non-SCC DFTB+LJ (tight binding) predicts that a sheet of BN (+3% biaxial strain in its plane) (remark: without LO-TO splitting) has a highest Γ-point phonon frequency of 1146 1/cm.
PET-OMat-S (machine-learned potential) predicts that cubic LiI (remark: without LO-TO splitting) has a highest Γ-point phonon frequency of 120 1/cm. In the lab, LiI (Fm-3m) shows a highest zone-centre phonon of 144 cm⁻¹ (film, far-infrared transmission).
PET-OMat-S+D3(BJ) (machine-learned potential) predicts that zinc-blende InP (F-43m) (+1% biaxial strain in the (001) plane) (remark: without LO-TO splitting) has a highest Γ-point phonon frequency of 294 1/cm. As measured, unstrained InP (zincblende, F-43m) has a highest zone-centre phonon of 308.2 cm⁻¹ (4.2 K, quoted from earlier work).
PBEsol gives delafossite ScAgO₂ (R3̄m, No. 166) (remark: without LO-TO splitting) a highest Γ-point phonon frequency of 635 1/cm.
optB88-vdW gives ReSTe (R3m, No. 160) (remark: without LO-TO splitting) a highest Γ-point phonon frequency of 356 1/cm.
PET-MAD-S 1.6+D3(BJ) (machine-learned potential) predicts that B2 RbI (remark: without LO-TO splitting) has a highest Γ-point phonon frequency of 69 1/cm. In experiments on RbI (Fm-3m), the highest zone-centre phonon is 76 cm⁻¹ (film, far-infrared transmission).
PET-OMat-S (machine-learned potential) gives TiN (biaxial ε_∥ = -1.5%, (110) plane) (remark: without LO-TO splitting) a highest Γ-point phonon frequency of 533 1/cm.
MACE-MPA-0 (machine-learned potential) gives Pb₂AlNbO₆ (P4/mmm, No. 123) (remark: without LO-TO splitting) a highest Γ-point phonon frequency of 655 1/cm.
SevenNet-l3i5 (machine-learned potential) predicts that Co4GeSi3 (R3) (remark: without LO-TO splitting) has a highest Γ-point phonon frequency of 394 1/cm.
PBEsol predicts that TiSe (P6₃/mmc, No. 194) (biaxial ε_∥ = -2.4%, (0001) plane) (remark: without LO-TO splitting) has a highest Γ-point phonon frequency of 282 1/cm.
PBE predicts that SbGaAs₂ (R3m, No. 160) (remark: without LO-TO splitting) has a highest Γ-point phonon frequency of 262 1/cm.
PET-OMat-S (machine-learned potential) predicts that Zn₄SnSe₅ (I4/mmm, No. 139) (remark: without LO-TO splitting) has a highest Γ-point phonon frequency of 173 1/cm.
PBEsol predicts that wurtzite ZnTe (remark: without LO-TO splitting) has a highest Γ-point phonon frequency of 184 1/cm. As measured, ZnTe (zinc blende, F-43m) has a highest zone-centre phonon of 177 cm⁻¹ (single crystal, 300 K, off-resonance Raman).
PBE gives CuPt-ordered GaAlAs2 (R3m) (+3% uniaxial strain along [1-100]) (remark: without LO-TO splitting) a highest Γ-point phonon frequency of 347 1/cm.
LDA gives InGa₃As₄ (Amm2, No. 38) (remark: without LO-TO splitting) a highest Γ-point phonon frequency of 262 1/cm.
CHGNet 0.3.0 (machine-learned potential) predicts that HgZnSSe (R3m, No. 160) (biaxial ε_∥ = +2%, (0001) plane) (remark: without LO-TO splitting) has a highest Γ-point phonon frequency of 200 1/cm.
PBEsol predicts that CaCNSb (R3m) (at 1.5 GPa) (remark: without LO-TO splitting) has a highest Γ-point phonon frequency of 1731 1/cm.
PBEsol gives K₄HgP₂ (R3̄m, No. 166) (remark: without LO-TO splitting) a highest Γ-point phonon frequency of 329 1/cm. As measured, it has a highest zone-centre phonon of 341 cm⁻¹ (powder, far-infrared absorption).
PBE+D3(BJ) predicts that Zn₂NCl (P3m1, No. 156) (biaxial ε_∥ = +3%, (0001) plane) (remark: without LO-TO splitting) has a highest Γ-point phonon frequency of 589 1/cm.
MACE-MPA-0 (machine-learned potential) gives hexagonal MoP (remark: without LO-TO splitting) a highest Γ-point phonon frequency of 229 1/cm. Measurements on MoP (P-6m2) find a highest zone-centre phonon of 409 cm⁻¹ (single crystal, Raman at room temperature).
PBEsol gives Ge₃Si₃N₈ (P6̄, No. 174) (+1% uniaxial deformation along [0001], cell otherwise fixed) (remark: without LO-TO splitting) a highest Γ-point phonon frequency of 967 1/cm.
r2SCAN predicts that LaHg (Pm3̄m, No. 221) (keeping the LaZn lattice) (remark: without LO-TO splitting) has a highest Γ-point phonon frequency of 103 1/cm.
r2SCAN predicts that CsCl-type RuSi (remark: without LO-TO splitting) has a highest Γ-point phonon frequency of 234 1/cm.
LDA predicts that a freestanding sheet of GaSbSe₂Te (biaxial in-plane strain ε = +3%) (remark: without LO-TO splitting) has a highest Γ-point phonon frequency of 207 1/cm.
PET-OMAD-S (machine-learned potential) gives Au3NbSe4 (P-43m) (remark: without LO-TO splitting) a highest Γ-point phonon frequency of 267 1/cm.
PET-OMat-S (machine-learned potential) predicts that SiSn (R3̄m, No. 166) (biaxial ε_∥ = +2%, (112̄0) plane) (remark: without LO-TO splitting) has a highest Γ-point phonon frequency of 413 1/cm.
PBE+D3(BJ) gives AuSn3 (Fm-3m) (remark: without LO-TO splitting) a highest Γ-point phonon frequency of 100 1/cm.
SevenNet-l3i5 (machine-learned potential) gives Ru₅Rh₃ (Im3̄m, No. 229) (remark: without LO-TO splitting) a highest Γ-point phonon frequency of 211 1/cm.
r2SCAN predicts that ZnTiIr2 (Fm-3m) (-2.4% biaxial strain in the (111) plane) (remark: without LO-TO splitting) has a highest Γ-point phonon frequency of 279 1/cm.
PET-OMat-S+D3(BJ) (machine-learned potential) gives Cd₅S₃SeTe (Imm2, No. 44) (remark: without LO-TO splitting) a highest Γ-point phonon frequency of 270 1/cm.
PET-MAD-S 1.6 (machine-learned potential) predicts that KNaAgI₃ (Pmm2, No. 25) (remark: without LO-TO splitting) has a highest Γ-point phonon frequency of 195 1/cm.
PBE gives WC-type ZrTe (remark: without LO-TO splitting) a highest Γ-point phonon frequency of 200 1/cm.